Task: estimate the r²SCAN+U result for Mn$_{3}$Zn$_{2}$O$_{8}$ (R$\bar{3}$m, No. 166).
Answer: formation energy from the elements -1.75 eV/atom

Task: estimate the r2SCAN result for KNa2Pb (Fm-3m).
Answer: average volume per atom 32.5 A^3/atom

Q: What does r2SCAN give for Mo$_{2}$RuSe$_{4}$ (P$\bar{1}$, No. 2) (no spin)?
A: The crystal density is 6.64 g/cc and the atomisation energy per atom is 4.63 eV/atom.

Q: What does r2SCAN give for CdS$_{2}$O$_{7}$ (P2$_{1}$, No. 4)?
A: The crystal density is 3.16 g/cc, the E$_{compound}$ − E$_{competing}$ phases is 6 meV/atom and the atomisation energy per atom is 4.10 eV/atom.

Q: What does r²SCAN+D4 give for 2H-MoTe$_{2}$ (P6$_{3}$/mmc, No. 194)?
A: The crystal density is 6.85 g/cc and the E$_{compound}$ − E$_{competing}$ phases is 28 meV/atom.
When it is measured, the density is 7.7 g/cm³ (hexagonal, 298 K).

Q: What does r2SCAN give for Zr2Cu4Zn (R-3m) (remark: the magnetic order is undecided)?
A: The magnetization M is 0.04 μB per atom.

Q: What does r2SCAN give for TcMgLa$_{2}$O$_{6}$ (P2$_{1}$/c, No. 14)?
A: The formation energy from the elements is -3.02 eV/atom.

Task: estimate the r2SCAN result for Pt$_{4}$KGe (Cmcm, No. 63).
Answer: magnetization M 0.00 μB per atom

Task: estimate the r2SCAN result for RhMnTlSe$_{3}$ (P6$_{3}$mc, No. 186).
Answer: E(trial's own order) − E(lowest order found, collinear or not) 19.5 meV per magnetic atom, noncollinear stabilization energy with the crystal structure held fixed 16.7 meV per magnetic atom, angle between the closest noncollinear magnetic moments 120 degrees, energy gain of noncollinear order over the lowest collinear state 15.5 meV per magnetic atom, noncoplanar stabilization energy relative to the most stable coplanar or collinear spin configuration 0.0 meV per magnetic atom and E$_{FM}$ − E$_{min}$ (minimum over collinear and non-collinear orders) 151 meV per magnetic atom

Q: What does r2SCAN give for CsAgCl2 (P4/mmm)?
A: The average volume per atom is 39.5 A^3/atom.
Measurements on CsAgCl2 (Cmcm) find a volume of 29.84 Å³/atom (diffraction).

Q: What does r2SCAN give for UCo2B2 (I4/mmm) (no spin)?
A: The crystal density is 11.42 g/cc, the atomisation energy per atom is 5.79 eV/atom and the density of states at the Fermi energy is 0.382 per eV per atom.

Q: What does r²SCAN+rVV10 give for K3AuPb4 (Pmmn)?
A: The formation energy from the elements is -0.32 eV/atom.

Q: What does PBE give for VMnLa$_{2}$O$_{6}$ (P2$_{1}$/c, No. 14)?
A: The average volume per atom is 12.5 A^3/atom.

Task: estimate the r²SCAN+rVV10 result for Ge7Te2I10 (P-3m1).
Answer: average volume per atom 33.8 A^3/atom

Task: estimate the the Hubbard-I limit (on PBEsol, with multiplets scaled to measurement) result for InEu$_{2}$KS$_{4}$ (I$\bar{4}$2m, No. 121).
Answer: f-ion valence in the Hubbard-I approximation 2

Q: What does r²SCAN+rVV10 give for Ba3SbI3 (Pmma)?
A: The average volume per atom is 48.7 A^3/atom.

Task: estimate the r²SCAN+rVV10 result for AlO$_{2}$H (P2$_{1}$, No. 4).
Answer: crystal density 2.84 g/cc, E$_{compound}$ − E$_{competing}$ phases 224 meV/atom and atomisation energy per atom 5.27 eV/atom
In the lab, AlO2H (orthorhombic) shows a density of 3.44 g/cm³.

Q: What does r²SCAN+U give for MoBaO$_{3}$ (P4/mmm, No. 123)?
A: The maximum spin polarization of the current over all directions is 0.0 %, the largest altermagnetic band splitting is 0.00 eV, the average AM spin splitting is 0.000 eV and the E(lowest non-altermagnetic order) − E(lowest altermagnetic order) is -96.8 meV per magnetic atom.

Q: What does r²SCAN+U give for Mn2O3 (R-3)?
A: The crystal density is 5.11 g/cc and the E$_{compound}$ − E$_{competing}$ phases is 29 meV/atom.
In the lab, Mn2O3 (α, Ia-3) shows a density of 4.89 g/cm³ (298 K).

Q: What does r²SCAN+U give for MnCoMg$_{2}$O$_{4}$ (Cmmm, No. 65)?
A: The magnetization M is 0.00 μB per atom.

Task: estimate the r2SCAN result for hexagonal Co$_{17}$Y$_{2}$.
Answer: magnetization M 1.50 μB per atom
In the lab, it shows a saturation moment per atom of 1.47 μB (Th2Ni17 type, 4.2 K).

Q: What does PBE give for CrOI (Pmmn, No. 59)?
A: The largest atomic magnetic moment is 2.38 μB, the magnetisation μ$_{0M}$ is 0.00 T and the energy gain of the FM state over the most stable alternative spin configuration is -18 meV per magnetic atom.

Q: What does HSE06 give for MoRbNS$_{2}$ (Cmcm, No. 63)?
A: The calculated direct band gap is 1.45 eV.

Task: estimate the r²SCAN+U result for MnUSnO6 (P312).
Answer: largest atomic magnetic moment 4.12 μB, magnetisation μ$_{0M}$ 0.52 T and energy gain of the FM state over the most stable alternative spin configuration 6.5 meV per magnetic atom